First-principles data

formula	symmetry	system	method	remark	result	observed
Al3P2As	P3m1	+0.75% [0001] uniaxial strain	GFN1-xTB (tight binding)	-	minimum optical phonon frequency ω_min at the Γ point (imaginary modes negative) 60.76 1/cm	-
GaAl5N3P3	Cm	-	PBEsol	doubtful	hole conductivity effective mass (directional harmonic mean) 0.415 mₑ	-
In2Ga2SSe3	P3m1	-	PBEsol+D3(BJ)	-	calculated band-gap energy 0.5 eV	-
InScN2	P3m1	at 6 GPa	HSE06	-	calculated band-gap energy 2.5 eV	-
HfSi2N4	R3m	-	LDA	doubtful	hole conductivity effective mass (directional harmonic mean) 1.142 mₑ	-
omeiite (OsAs2)	Pnnm	+0.5% biaxial strain in the (010) plane	GW (G₀W₀@PBE)	-	calculated Eg (direct) 1.235 eV	-
ScHfCu2	P4/mmm	+0.5% [100] uniaxial strain	PBEsol	-	unit cell dimension c 6.453 Å; ρ_calc 8.822 g/cm³; average nearest-neighbor distance 2.760 Å; minimum distance from Cu to its nearest neighbors 2.742 Å; longest Cu–X distance (X = first-shell neighbor) 3.349 Å; mean strain normal to the load axis -0.220 %	-
rhombohedral Al4C3	-	-	vdW-DF	-	minimum optical phonon frequency ω_min at the Γ point (imaginary modes negative) 172.5 1/cm	-
CoSi	P63/mmc	-	PBEsol	-	K0 199 GPa	CoSi (P213): bulk modulus 207 GPa
NbSi3C2Ge2	P3m1	-	PET-MAD-S 1.6 (machine-learned potential)	-	G_Hill 45.40 GPa; VRH-averaged elastic modulus E 120.8 GPa; single-crystal elastic constant C11 172.3 GPa; single-crystal elastic constant C12 70.05 GPa; single-crystal elastic constant C13 87.76 GPa; single-crystal elastic constant C33 266.8 GPa	-
CdNiO2	Pmmm	-	PBE	-	ρ_calc 7.191 g/cm³; average nearest-neighbor distance 2.272 Å; length of lattice vector a 3.212 Å; b-axis length 3.214 Å; unit cell dimension c 4.544 Å; ⟨d⟩ from the Cd site to its 6 NNs 2.272 Å	-
Ag2PbO2	C2/c	-2% [100] uniaxial strain	WC	-	cell volume per atom 17 Å³/atom	unstrained Ag2PbO2 (C2/c): volume 17.34 Å³/atom (diffraction)